With HSE06, we obtain for Pt2As (space group Immm) (on the lattice of Ni2As) a calculated bandgap energy of 0.00 eV.
Calculations on TaTi2W2Mo intermetallic (space group No. 38) with LDA (remark: doubtful: it includes the strain energy of another functional's geometry) yield a formation energy per atom of -0.04 eV atom⁻¹.
Calculations on Zr2Ir (space group I4/mmm) with r2SCAN (remark: doubtful) yield an EPC constant λ of 0.591. In the lab, Zr2Ir (tetragonal CuAl2 type, I4/mcm) shows an electron–phonon coupling constant of 0.83 (by McMillan's formula, specific heat and Tc).
With PBEsol, we obtain for Al3InN3As (space group No. 6) (remark: without LO-TO splitting) a highest phonon wavenumber at q = 0 (without LO–TO splitting) of 695 cm-1.
Calculations on the yttrium lutetium silver oxide Y3LuAg2O4 (space group No. 38) with r2SCAN yield a crystallographic density D_x of 6.703 g/cm3, a mean NN distance of 2.425 angstrom, a lattice parameter a of 5.493 angstrom, a unit-cell edge length b of 5.494 angstrom, a c lattice constant of 11.84 angstrom and an average nearest-neighbor distance around Y (CN = 4) of 2.230 angstrom.
With HSE06, we obtain for Ga4NP2As (space group No. 121) (+3.6% shear strain between [110] and [001]) (remark: without LO-TO splitting) a highest phonon wavenumber at q = 0 (without LO–TO splitting) of 560 cm-1.
With LDA, we obtain for Na2Fe2OTe2 (space group I4/mmm) a net magnetization of 1.10 Bohr magnetons per atom.
With PBEsol+DMFT, we obtain for Ru2Cu (space group P63/mmc) a largest persistent d-electron local moment in the paramagnet of 0.175 μB, a largest instantaneous d-shell magnetic moment of 1.585 μB and a QP mass enhancement of 1.209.
Calculations on wurtzite GaP (+3% biaxial strain in the (11-20) plane, other dimensions held) with r2SCAN yield a strain-induced change in total energy of 22.85 meV/atom and a mean in-plane stress (negative in compression) of 5.831 GPa.
With HSE06, we obtain for the gold iridium oxide AuIrO2 (space group No. 194) a formation energy per atom of -0.37 eV atom⁻¹.
Calculations on the platinum cobalt silicide PtCoSi (space group No. 216) with HSE06 yield a near-Fermi-level density of states (DOS, window half-width ≈ 0.2 eV) of 0.302 states/eV per atom, a ⟨v_F⟩ of 9.434 10⁵ m/s, a Voigt–Reuss–Hill shear modulus of 87.52 GPa, an aggregate Young's modulus Y (VRH) of 232.3 GPa, an elastic stiffness coefficient c11 of 403.3 GPa and an elastic stiffness coefficient c12 of 134.7 GPa.
Calculations on CuLi intermetallic (space group No. 221) (on the lattice of PdLi) with PBEsol yield a near-Fermi-level density of states (DOS, window half-width ≈ 0.2 eV) of 0.304 states/eV per atom and a ⟨v_F⟩ of 9.125 10⁵ m/s.
With optB86b-vdW, we obtain for Bi2Sc2AlN5 (space group R3m) (remark: doubtful: it includes the strain energy of another functional's geometry) a formation energy per atom of -0.71 eV atom⁻¹.
Calculations on the yttrium scandium indium nitride YSc2InN4 (space group No. 47) with r2SCAN yield a conduction-band effective mass of 0.34 m_e.
Calculations on GaIn4As4Sb (space group No. 119) (+1.5% biaxial strain in the (001) plane, other dimensions held) with PBE0 yield a calculated direct band gap of 0.434 eV.
Calculations on Zr3S3SeTe2 (space group No. 8) with LDA (remark: doubtful: it includes the strain energy of another functional's geometry) yield a formation energy per atom of -1.21 eV atom⁻¹.
With r2SCAN, we obtain for TaMo3Au2 intermetallic (space group No. 38) a crystallographic density D_x of 14.50 g/cm3, a mean NN distance of 2.731 angstrom, a lattice parameter a of 3.338 angstrom, a unit-cell edge length b of 4.331 angstrom, a c lattice constant of 13.66 angstrom and an average nearest-neighbor distance around Ta (CN = 12) of 2.892 angstrom.
Calculations on the scandium antimonide Sc3Sb (space group No. 223) with HSE06 yield a formation energy per atom of -0.55 eV atom⁻¹.
Calculations on Ba2PbSnO6 (space group C2/m) with PBEsol yield a Voigt–Reuss–Hill shear modulus of 43.03 GPa, an aggregate Young's modulus Y (VRH) of 116.1 GPa, an isotropic Poisson ratio (VRH) of 0.348, a longitudinal wave speed c_L in a polycrystal of 4.872 km s⁻¹ and a transverse sound velocity v_t of the polycrystalline aggregate of 2.349 km s⁻¹.
Calculations on AgCuGa2Se2Te2 (space group C2) with HSE06 yield a lattice parameter a of 8.492 angstrom, a unit-cell edge length b of 11.62 angstrom, a c lattice constant of 5.971 angstrom, a crystallographic density D_x of 5.700 g/cm3, a mean NN distance of 2.521 angstrom and a conventional unit cell angle β of 134.3 °.
Calculations on the cesium indium fluoride CsInF3 (space group No. 225) with AM05 yield a cell volume per atom of 21.0 Å³/atom.
With LDA, we obtain for the barium rhodium germanide BaRhGe3 (space group No. 42) a near-Fermi-level density of states (DOS, window half-width ≈ 0.4 eV) of 0.437 states/eV per atom.
With HSE06, we obtain for the calcium tin sulfide CaSnS2 (space group No. 123) (-1.5% biaxial strain in the (001) plane) a calculated bandgap energy of 0.00 eV.
Calculations on VMo2P3 (space group R32) with r2SCAN yield a crystallographic density D_x of 6.605 g/cm3, a mean NN distance of 2.423 angstrom, a lattice parameter a of 5.549 angstrom, a c lattice constant of 9.498 angstrom, an average nearest-neighbor distance around Mo (CN = 6) of 2.442 angstrom and an average nearest-neighbor distance around V (CN = 6) of 2.421 angstrom.
With PBEsol, we obtain for the silver aluminum selenide AgAlSe2 (space group No. 115) (-1.2% biaxial strain in the (001) plane) a calculated direct band gap of 0.715 eV. Experiment gives unstrained AgAlSe2 (chalcopyrite, I-42d) a band gap of 2.55 eV.
With HSE06, we obtain for SiGe3N4O2 (space group No. 1) (remark: doubtful: it includes the strain energy of another functional's geometry) an energy relative to the composition-weighted average of Si2N2O and Ge2N2O in their Cmc21 forms of 1.560 meV/atom.
Calculations on MoAl5 intermetallic (space group No. 182) with PET-OMAD-S (machine-learned potential) (remark: without LO-TO splitting) yield a highest phonon wavenumber at q = 0 (without LO–TO splitting) of 393 cm-1.
With vdW-DF2, we obtain for the titanium nickel germanide TiNiGe (space group No. 62) (+2% uniaxial strain along [010]) a strain-induced change in total energy of 2.424 meV/atom and a uniaxial stress σ (positive in tension) of 2.624 GPa.
Calculations on MgRuSn intermetallic (space group No. 47) (on the lattice of MgRuGa) with HISS yield a lowest zone-centre optic mode frequency (negative when imaginary) of 129.3 cm-1.
Calculations on HfAuAl intermetallic (space group No. 194) with r2SCAN-L yield a near-Fermi-level density of states (DOS, window half-width ≈ 0.2 eV) of 0.761 states/eV per atom.
Calculations on perovskite ZnKF3 (space group No. 221) with r2SCAN yield an average κ_L at 300 K of 3.444 W/mK and an orientation-averaged phonon thermal conductivity at 300 K for isotopically pure material of 3.456 W/mK. As measured, it has a thermal conductivity of 5.5 W/(m K) (295 K).
With WC, we obtain for spinel Mg2GeO4 a cell volume per atom of 10.3 Å³/atom. In the lab, Mg2GeO4 (Fd-3m) shows a volume of 10.01 Å³/atom (diffraction).